Compound & Symmetry & System & Theory & Remark & Result & experiment \\
\hline
Sb3Ga3P2As4 & Cm & - & PBEsol & - & heat of formation -0.06 eV atom⁻¹ & - \\
C54 TiSi$_2$(001) surface & - & 6.4 Å thick & PET-MAD-S 1.6 (machine-learned potential) & - & surface energy σ 1.97 J/m² & - \\
In$_3$Ga$_2$AlP$_6$ & Pm, monoclinic & - & GFN1-xTB (tight binding) & - & transverse sound velocity v$_t$ of the polycrystalline aggregate 2.761 km/s; Θ$_D$ (elastic) 319.3 K & - \\
PbSnTe2 & P4/mmm & (110) surface, 6.4 Å film & SevenNet-l3i5 (machine-learned potential) & - & surface energy σ 0.11 J/m² & - \\
BN & P$\bar{6}$m2, hexagonal & 2D form, number of layers: 2 & LDA & doubtful & IP 6.14 eV & - \\
zinc-blende CuCl(110) surface & F$\bar{4}$3m, cubic & 5.6 Å thick & LDA & - & IP 5.63 eV & - \\
CrSb & - & (10-10) film, about 10 Å thick, with Ge for the outermost Sb & PBEsol & - & vacuum work function 4.44 eV & - \\
RhCo2 & P-3m1 & - & SevenNet-0 (machine-learned potential) & without LO-TO splitting & ω$_{max}$(Γ) 314 1/cm & - \\
CuO & P6$_3$mc, hexagonal & Cl on the O site (Cl$_\text{O}$), site fraction 1/18 & PBEsol & - & unit-cell parameter a 3.114 Å; c-axis length 5.378 Å; doped-site bond distance d$_{avg}$, averaged over the 4 nearest neighbours 2.347 Å; atomic volume change ΔΩ/Ω$_0$ 2.979 % & - \\
ThCr2Si2-type BaRu$_2$As$_2$(101) surface & I4/mmm, tetragonal & 3.9 Å thick & LDA & doubtful: it includes the strain energy of another functional's geometry & surface energy σ 1.52 J/m² & - \\
ScAgO$_2$ & P6$_3$/mmc, hexagonal & Mg on the Ag site (Mg$_\text{Ag}$), x_Mg = 12.5% & revPBE & - & calculated maximum bandgap in the neighbourhood of the Fermi energy 2.014 eV; calculated occupied-unoccupied gap 0.000 eV & undoped ScAgO2 (R-3m): optical gap 3.8 eV (powder, diffuse reflectance) \\
Cs3HF2 & Immm & - & PBE0 & - & calculated maximum bandgap in the neighbourhood of the Fermi energy 5.117 eV; calculated occupied-unoccupied gap 5.117 eV & - \\
MnFe$_2$Ni$_3$ & Pmmm, orthorhombic & - & MEAM (force field) & without LO-TO splitting & ω$_{max}$(Γ) 267 1/cm & - \\
Pd(111) surface & - & 4.5 Å thick & r2SCAN+SOC & - & density of states within about 0.2 eV of the Fermi energy 2.099 states/eV per atom & - \\
Cu$_4$Al$_3$(11$\bar{2}$0) surface & R$\bar{3}$m, rhombohedral & 5.4 Å thick & EAM (force field) & - & surface energy σ 1.22 J/m² & - \\
MoIr$_3$ & Pm$\bar{3}$m, cubic & - & PBE & doubtful: it includes the strain energy of another functional's geometry & heat of formation -0.26 eV atom⁻¹ & - \\
hexagonal MgB$_2$(11$\bar{2}$0) surface & - & 4.6 Å thick & r2SCAN & - & density of states within about 0.2 eV of the Fermi energy 0.458 states/eV per atom & - \\
CoSe & P63/mmc & (11-20) surface, 7.1 Å film & PBE & - & vacuum work function 4.48 eV & - \\
Mg$_2$PBr(11$\bar{2}$0) surface & R3m, rhombohedral & 4.2 Å thick & HSE06@PBE & - & E$_{vac}$ − E$_{CBM}$ 3.28 eV & - \\
beta-cristobalite SiO2 & I-42d & (110) surface, 7.1 Å film & PBEsol & - & E$_{vac}$ − E$_{CBM}$ 4.47 eV & SiO2 (phase not stated): electron affinity 0.9 eV \\
ZnS & R3m & - & PBE & - & unit-cell parameter a 3.852 Å; c-axis length 37.83 Å; ρ 3.994 g/cm^3; mean nearest-neighbour (NN) spacing 2.360 Å; shortest interatomic distance d$_{min}$ 2.359 Å & a = 3.82, c = 37.44 Å (12R, hexagonal axes); ZnS (α (hexagonal), P63mc): density 4.09 g/cm³ (theoretical density) \\
In$_2$GaAlSb$_3$As & Pmm2, orthorhombic & - & PBEsol & - & mean separation ⟨d⟩ between arsenic and its 4 closest neighbors 2.594 Å & - \\
SnPb$_3$O$_4$ & I4mm, tetragonal & - & PBE0@PBE & - & calculated E$_g$^dir 3.300 eV & - \\
wolframite-type MnMoO4 & P2/c & (001) surface, 9.9 Å film & LDA+U & not the ground state & highest spin moment of any atom 4.536 μB & - \\